At the the Hubbard-I limit (on PBEsol, with multiplets scaled to measurement) level, EuTiSbO₆ in P312, no. 149 shows an ECT (VB → 4f) of 3.27 eV and a lanthanide valence in the Hubbard-I approximation of 3.
According to the Hubbard-I limit (on PBEsol, with multiplets scaled to measurement), NaEuO₂ in I4₁/amd, no. 141 has an ECT (VB → 4f) of 3.2 eV and a lanthanide valence in the Hubbard-I approximation of 3.
According to the Hubbard-I limit (on PBEsol, with multiplets scaled to measurement), KNaEuTaO₅ in P4/nmm, no. 129 has an ECT (VB → 4f) of 3.02 eV and a lanthanide valence in the Hubbard-I approximation of 3.
According to the Hubbard-I limit (on PBEsol, with multiplets scaled to measurement), Eu2Si2O7 in C2/m has an ECT (VB → 4f) of 3.4 eV and a lanthanide valence in the Hubbard-I approximation of 3.